We ran PBE+D3 on zinc-blende GaSb [F-43m, #216] (+1.6% axial strain in the [001] direction) (remark: without LO-TO splitting) and found that its highest zone-center phonon frequency is 214 cm-1. Experiment gives unstrained GaSb (zinc blende, F-43m) a highest zone-centre phonon of 225.6 cm⁻¹ (Raman scattering). When In3GaP4 [Amm2, #38] (applied [100]–[010] shear of +1.12%) is calculated with MACE-MPA-0 (machine-learned potential) (remark: without LO-TO splitting), the highest zone-center phonon frequency is 333 cm-1. When InBN2 [P3m1] (on the lattice of GaBN2) is calculated with r2SCAN meta-GGA (remark: without LO-TO splitting), the highest zone-center phonon frequency is 1412 cm-1. We ran DFT (PBEsol) on rock-salt BaTe [Fm-3m] (-3% uniaxial strain along [111]) (remark: without LO-TO splitting) and found that its highest zone-center phonon frequency is 99 cm-1. We ran PET-OMat-S (machine-learned potential) on RuCu2Al [R-3m, #166] (remark: without LO-TO splitting) and found that its highest zone-center phonon frequency is 335 cm-1. When GeTiO3 [Amm2, #38] is calculated with MACE-MPA-0 (machine-learned potential) (remark: without LO-TO splitting), the highest zone-center phonon frequency is 621 cm-1. When SnPtS4 [P2/m] (at 1 GPa) is calculated with PET-OMat-S+D3(BJ) (machine-learned potential) (remark: without LO-TO splitting), the highest zone-center phonon frequency is 340 cm-1. When Sb2GaP2As [P3m1, #156] is calculated with PET-MAD-S 1.6 (machine-learned potential) (remark: without LO-TO splitting), the highest zone-center phonon frequency is 355 cm-1. We ran PET-OMAD-S (machine-learned potential) on 2H-SiC [P63mc] (-1.5% uniaxial strain along [0001]) (remark: without LO-TO splitting) and found that its highest zone-center phonon frequency is 854 cm-1. In the lab, unstrained SiC (3C (zinc blende), F-43m) shows a highest zone-centre phonon of 797.5 cm⁻¹ (292 K, FTIR reflectance). We ran MACE-MPA-0 (machine-learned potential) on Sc2PbSnO6 [R3, #146] (remark: without LO-TO splitting) and found that its highest zone-center phonon frequency is 615 cm-1. We ran DFT (PBE) on Re [P6_3/mmc, #194] (+2% axial strain in the [0001] direction) (remark: without LO-TO splitting) and found that its highest zone-center phonon frequency is 160 cm-1. We ran DFT (PBEsol) on Ga2AlAs2Sb [Imm2, #44] (-1.5% axial strain in the [100] direction) (remark: without LO-TO splitting) and found that its highest zone-center phonon frequency is 360 cm-1. We ran DFT-LDA on rock-salt YTe (remark: without LO-TO splitting) and found that its highest zone-center phonon frequency is 182 cm-1. We ran DFT (PBEsol) on YAlO3 [R32, #155] (remark: without LO-TO splitting) and found that its highest zone-center phonon frequency is 696 cm-1. We ran SevenNet-0 (machine-learned potential) on Ga [Cmce, #64] (remark: doubtful: it relaxed to a cell whose proportions differ from the given one's by over 8%; without LO-TO splitting) and found that its highest zone-center phonon frequency is 183 cm-1. When it is measured, the highest zone-centre phonon is 246 cm⁻¹ (Raman scattering). We ran PET-MAD-S 1.6 (machine-learned potential) on SnGe [P6_3mc, #186] (remark: without LO-TO splitting) and found that its highest zone-center phonon frequency is 235 cm-1. We ran PET-OMAD-S (machine-learned potential) on a nanosheet of WO2 (remark: without LO-TO splitting) and found that its highest zone-center phonon frequency is 702 cm-1. When Ir2GeSi [P2_1/m, #11] is calculated with MACE-MPA-0 (machine-learned potential) (remark: without LO-TO splitting), the highest zone-center phonon frequency is 400 cm-1. We ran PET-OMat-S (machine-learned potential) on Sr4ICl7 [Pm, #6] (remark: without LO-TO splitting) and found that its highest zone-center phonon frequency is 202 cm-1. When In3Al2NP4 [R3m, #160] is calculated with PET-OMat-S (machine-learned potential) (remark: without LO-TO splitting), the highest zone-center phonon frequency is 495 cm-1. When LiRuIn2 [Fm-3m, #225] is calculated with DFT (PBE) (remark: without LO-TO splitting), the highest zone-center phonon frequency is 328 cm-1. We ran rev-vdW-DF2 on WMoSe3Te [P3m1, #156] (ε_biax = -0.8% in the (0001) plane) (remark: without LO-TO splitting) and found that its highest zone-center phonon frequency is 339 cm-1. We ran SevenNet-0 (machine-learned potential) on TiAgAl2 [P4/mmm, #123] (at p = 6 GPa) (remark: without LO-TO splitting) and found that its highest zone-center phonon frequency is 315 cm-1. When Ga2Al2AsSb3 [Pm] is calculated with MACE-MPA-0 (machine-learned potential) (remark: without LO-TO splitting), the highest zone-center phonon frequency is 311 cm-1. We ran rigid-ion Morse (force field) on SnSi3O8 [C2, #5] (remark: without LO-TO splitting) and found that its highest zone-center phonon frequency is 1057 cm-1. We ran DFT-LDA on a nanosheet of SbI3 (-0.8% in-plane biaxial strain) (remark: without LO-TO splitting) and found that its highest zone-center phonon frequency is 194 cm-1. We ran PET-MAD-S 1.6 (machine-learned potential) on ZrW3O8 [P1, #1] (remark: without LO-TO splitting) and found that its highest zone-center phonon frequency is 733 cm-1. We ran DFT-LDA on In2Ga3As5 [I-4m2, #119] (+2.25% axial strain in the [110] direction) (remark: without LO-TO splitting) and found that its highest zone-center phonon frequency is 264 cm-1. When unstrained In0.4Ga0.6As (alloy, F-43m) is measured, the highest zone-centre phonon is 260 cm⁻¹ (far-infrared reflectivity). We ran MACE-MPA-0 (machine-learned potential) on Y2ScAlO6 [P4/mmm, #123] (remark: without LO-TO splitting) and found that its highest zone-center phonon frequency is 807 cm-1. We ran DFT (PBEsol) on beta-Ge3N4 (ε_biax = -1.2% in the (0001) plane) (remark: without LO-TO splitting) and found that its highest zone-center phonon frequency is 908 cm-1. As measured, unstrained Ge3N4 (Fd-3m) has a highest zone-centre phonon of 854 cm⁻¹ (polycrystal, Raman). We ran DFT (PBEsol) on Ti2N2O [Cmc2_1, #36] (remark: without LO-TO splitting) and found that its highest zone-center phonon frequency is 870 cm-1. When Cd2HgS3 [P3m1, #156] (ε_biax = +1% in the (0001) plane) is calculated with PET-OMAD-S (machine-learned potential) (remark: without LO-TO splitting), the highest zone-center phonon frequency is 285 cm-1.